First-principles data

Rb₂SiH₆ (space group Fm-3m, #225) | TASK | computed minimum direct band gap 4.769 eV
Ta₂PdS₆ (space group C2/m, #12), ε_biax = +1.5% in the (001) plane | rev-vdW-DF2 | computed band gap 0.00 eV; vs measured: Ta2PdS6 (C2/m): band gap = 0.82 eV (nanostructure, 3 layers)
GeS (germanium monosulfide) (space group Imma, #74) | r2SCAN+D3(BJ) | maximum first-shell Ge–neighbour separation r_max 2.472 angstrom
MoNi₄ (space group R-3m, #166) | GGA-PBEsol | bulk modulus B 226 GPa